formula, symmetry, system, theory, remark, result, measured
LaYPt2, Amm2, "+1.6% biaxial strain in the (001) plane, other dimensions held", DFT (PBEsol), -, electronic density of states near the Fermi level (within about 0.2 eV) 0.660 states/eV per atom; mean magnitude of the group velocity on the Fermi surface 4.809 10⁵ m/s; E_strained − E_unstrained 7.834 meV/atom; direction-averaged in-plane stress σip (positive for tension) 3.281 GPa, -
AuYTe2, #160, -, rVV10, -, softest optical mode frequency at q = 0 (negative if unstable) 13.19 cm^-1, -
Na2CdSnSeS3, #1, -, DFT (PBEsol), -, volume per atom 27.1 Å3/atom, -
AgAuS2, #12, uniaxial [100] strain of -1%, r2SCAN-L, -, electronic density of states near the Fermi level (within about 0.2 eV) 0.113 states/eV per atom, -
ZrTiV2Si2, #99, at the lattice parameters of ZrTiTa2Si2, r2SCAN-L, -, electronic density of states near the Fermi level (within about 0.2 eV) 0.628 states/eV per atom, -
Sc4SnC2Sb, #187, -, hybrid DFT (HSE06), doubtful: it includes the strain energy of another functional's geometry, enthalpy of formation -0.86 eV per atom, -
TiSnS3Se, #8, -, r2SCAN+rVV10, -, average Sn-site bond length (6 nearest neighbors) 2.582 Å, -
GeClI, Pnma, on the lattice of SnClI, r2SCAN+rVV10, without LO-TO splitting, ω_max(Γ) 304 cm^-1, -
Nb2C, #164, -, LAK, -, electronic density of states near the Fermi level (within about 0.2 eV) 0.288 states/eV per atom; mean magnitude of the group velocity on the Fermi surface 3.764 10⁵ m/s, -
Fe2Ni, #227, -, hybrid DFT (HSE06), doubtful, softest optical mode frequency at q = 0 (negative if unstable) -217.5 cm^-1, -
Mg2SiO4, #164, uniaxial [11-20] strain of +1.2%, PET-OMat-S (machine-learned potential), -, E_strained − E_unstrained 0.541 meV/atom; stress along the uniaxial loading direction (positive for tension) 1.307 GPa, -
Ti4N, #221, -, vdW-DF-cx, -, electronic density of states near the Fermi level (within about 0.4 eV) 0.983 states/eV per atom, -
Ti2W, #164, -, DFT (LDA), -, volume per atom 15.4 Å3/atom, -
Ca2MgSe3, #71, -, DFT (r2SCAN), doubtful, effective mass of electrons 0.42 m₀, -
In2P2S2Te5Se, #1, -, PET-OMAD-S+D3(BJ) (machine-learned potential), -, enthalpy of formation -0.09 eV per atom, -
β′-MoO3, #14, ε_biax = +1% in the (001) plane, hybrid DFT (HSE06), -, calculated band gap 2.37 eV, "unstrained MoO3 (orthorhombic layered, Pnma): band gap 3.0 eV"
Rb2HfBr6, I4/m, -, DFT (LDA), -, enthalpy of formation -2.06 eV per atom, -
KCN, Pmmn, -, DFT (PBEsol), without LO-TO splitting, ω_max(Γ) 2098 cm^-1, -
K2MgCdBi2, #115, -, r2SCANh, -, calculated band gap 0.73 eV, -
spinel ZnGa2O4, #227, uniaxial [111] strain of -1%, PBEsol+U, -, calculated band gap 2.75 eV, -
hexagonal WSi2, -, -, sX-LDA, -, calculated smallest direct gap 0.946 eV, -
LuSbBr6, #5, -, MACE-MPA-0+D3(BJ) (machine-learned potential), -, enthalpy of formation -1.55 eV per atom, -
CaCdSi, #129, -, DFT (LDA), without LO-TO splitting, ω_max(Γ) 278 cm^-1, -
MgZn2CdS2Se2, #6, -, DFT (r2SCAN), -, enthalpy of formation -1.02 eV per atom, -